1. Sr2PdPtAg2Ge4 (space group C222, #21): r2SCAN meta-GGA volume 20.6 Å^3/atom
2. La2Ir2Cu (space group Immm, #71): PET-OMat-S (machine-learned potential) volume 21.7 Å^3/atom
3. SrLuZn2Ga2 (space group P-3m1, #164): SevenNet-l3i5 (machine-learned potential) volume 22.2 Å^3/atom
4. rock-salt BaO, 0.5 GPa: LC-ωPBE volume 20.9 Å^3/atom
5. FePtNi10 (space group C2/m), -1.6% uniaxial strain along [010]: EAM (force field) volume 11.0 Å^3/atom
6. Ni4Zn3Al (space group I4/mmm, #139): SevenNet-0 (machine-learned potential) volume 12.1 Å^3/atom
7. NbRuCu4 (space group F-43m, #216): GGA-PBEsol volume 12.4 Å^3/atom
8. Hg3MgSeTe3 (space group Pmm2, #25): PET-MAD-S 1.6+D3(BJ) (machine-learned potential) volume 33.0 Å^3/atom
9. Ba2PtGa (space group R3m, #160): r2SCAN+rVV10 volume 37.9 Å^3/atom
10. BaMgPd2Zn2 (space group P-3m1, #164), +0.5% biaxial strain parallel to (11-20): r2SCAN meta-GGA volume 21.6 Å^3/atom
11. Ta2MoAu (space group Fm-3m): BEEF-vdW volume 17.6 Å^3/atom
12. LaOsSi3 (space group I4mm, #107), -3% biaxial strain parallel to (001): HSE06 hybrid DFT volume 17.5 Å^3/atom
13. RhSc2AlS6 (space group R-3, #148): vdW-DF2 volume 20.4 Å^3/atom
14. tetragonal SrHfO3 (space group I4/mcm, #140), +1.5% biaxial strain parallel to (100): PET-OMat-S (machine-learned potential) volume 14.2 Å^3/atom
15. Ru6Zn4SiGe (space group C2/m, #12): r2SCAN meta-GGA volume 13.2 Å^3/atom
16. Pd2AuSbSn (space group P3m1, #156): r2SCAN-L volume 20.3 Å^3/atom
17. K2SICl3Br2 (space group Fmm2, #42): DFT-LDA volume 27.0 Å^3/atom
18. Ba3PtO4 (space group I4/mmm, #139), -1% biaxial strain parallel to (001): GGA-PBEsol volume 17.4 Å^3/atom
19. Zn3SnS4 (space group P4/mmm, #123): PET-OMAD-S (machine-learned potential) volume 17.8 Å^3/atom
20. Zr2GeTiO8 (space group I-4, #82): rigid-ion Morse (force field) volume 10.7 Å^3/atom
21. Hf2S (space group P-3m1): r2SCAN meta-GGA volume 19.3 Å^3/atom
22. NbC (space group Amm2, #38): r2SCAN+SOC volume 11.6 Å^3/atom; vs experiment: NbC (Fm-3m): volume = 11.16 Å³/atom (diffraction)
23. Ba4AuZn (space group P4/mmm): optPBE-vdW volume 42.3 Å^3/atom
24. Ta4As5P3 (space group P1, #1): PET-OMAD-S (machine-learned potential) volume 16.9 Å^3/atom